Simulation summary

## Mg3Cu2In in P4/mmm, fixed Mg3Pd2In cell
PBEsol results
c-axis resistivity–mean free path product: 11.14 10⁻¹⁶ Ω m²

## CdHfO3 in Cmcm
LDA results
calculated bandgap energy: 2.5 eV

## NaLiHfF6 in P312
PBEsol results
ΔH_f: -3.4 eV/atom

## Lu6TeO12 in R-3, on the lattice of Y6TeO12
SevenNet-l3i5 (machine-learned potential) results
lowest optical phonon frequency at Γ (imaginary shown as negative): 73.30 cm-1

## OsSi4P4 in P1
r2SCAN results
volume per atom: 17 Å³/atom

## Na2ZnCl4 in Cmmm
HISS+SOC results
calculated bandgap energy: 6.4 eV

## MgLa in P4/nmm
PBEsol results
volume per atom: 29 Å³/atom
experiment: MgLa (Pm-3m): volume 31.17 Å³/atom (diffraction)

## Be2ZnCdSe4 in Pm
r2SCAN results
average bond length from Zn to its 4 closest atoms: 2.451 Å
average bond length from Cd to its 4 closest atoms: 2.611 Å

## Pt2CuAl in Fm-3m
optPBE-vdW results
D(E) averaged from about 0.2 eV below to about 0.2 eV above E_F: 0.466 states/eV per atom
average electron speed at the Fermi level: 6.405 10⁵ m/s
E − E(P4/mmm): 36.61 meV atom⁻¹

## Sc2HfIn3 in P4/mmm
WC results
volume per atom: 21 Å³/atom

## VPt3 in Pm-3m, +2% uniaxial strain along [111]
vdW-DF-cx results
volume per atom: 15 Å³/atom
experiment: unstrained VPt3 (Pm-3m): volume 14.49 Å³/atom (diffraction)

## GaBNP in P3m1, external pressure of 6 GPa
SevenNet-0 (machine-learned potential) results
volume per atom: 12 Å³/atom

## Mg2BN2I in C2/c
r2SCAN results
ΔH_f: -1.1 eV/atom

## MgYNi2Bi2 in P-3m1
WC results
D(E) averaged from about 0.2 eV below to about 0.2 eV above E_F: 0.467 states/eV per atom

## Nb2AlC in R3m
r2SCAN results
phonon contribution to the basal-plane electrical resistivity at 300 K: 11.38 uOhm cm
phonon-induced electrical resistivity in the c direction at 300 K: 65.85 uOhm cm
dimensionless electron–phonon coupling λ_el-ph: 0.343
electron mean free path at 300 K: 9.057 nm
experiment: Nb2AlC (P63/mmc): resistivity 29 μΩ cm (300 K), resistivity 39 μΩ cm (295 K)

## Ta2Sn in I4/mmm
r2SCAN results
calculated bandgap energy: 0.0 eV

## MgZn2O3 in I4/mmm
DD-RSH-CAM results
calculated bandgap energy: 4.8 eV
experiment: MgZn2O3 (alloy, P63mc): band gap 3.99 eV (film, optical transmission)

## Ba2LaRuO6 in R-3
LDA (VWN) results
remark: not the ground state
magnetic moment: 0.3 μB per atom

## BaAg2GeSSe3 in P1
r2SCAN results
remark: without LO-TO splitting
highest optical phonon frequency at Γ: 369 cm-1

## KCaIrH6 in F-43m
WC results
average electron effective mass: 0.59 m_e

## LuCo2Ge2 in I4/mmm, +3% [001] uniaxial strain
HSE06 results
lowest optical phonon frequency at Γ (imaginary shown as negative): 102.5 cm-1

## SrY2O4 in Pnma
r2SCAN+D3(BJ)-ATM results
average high-frequency dielectric constant: 3.855
static refractive index n(0) averaged over directions: 1.963

## ordered Sr0.75Ca0.25Cl2 in I4/mmm
HSE06 results
ΔH_f: -2.6 eV/atom

## full-Heusler Co2FeAl, +1.5% [111] uniaxial strain
PBEsol results
lowest optical phonon frequency at Γ (imaginary shown as negative): 234.8 cm-1

## Pb2SiGe2C in P3m1
MS-PBEl results
D(E) averaged from about 0.4 eV below to about 0.4 eV above E_F: 0.173 states/eV per atom
ΔH_mix relative to Pb2SiGe3 (P3m1) and Pb2SiC3 (P3m1): 60.55 meV atom⁻¹

## alpha-TiCu4
LDA results
D(E) averaged from about 0.2 eV below to about 0.2 eV above E_F: 0.527 states/eV per atom

## MoPt2 in Immm
vdW-DF-cx results
volume per atom: 15 Å³/atom
experiment: volume 15.06 Å³/atom (diffraction)

## VRh7 in Fm-3m
rev-vdW-DF2 results
ΔH_f: -0.2 eV/atom

## SnHgS2 in P3m1, +1.5% [11-20] uniaxial strain, lateral dimensions fixed
HSE06 results
energy difference ΔE with respect to the unstrained lattice: 1.558 meV atom⁻¹
uniaxial stress (+ tensile, − compressive): 1.071 GPa

## SbS2 in C2/m
r2SCAN+D3(BJ) results
lowest optical phonon frequency at Γ (imaginary shown as negative): 21.80 cm-1

## HfGaAl in Pmma
HISS results
volume per atom: 17 Å³/atom

## Ba2AlAu in Amm2
r2SCAN results
ρ(300 K): 117 uOhm cm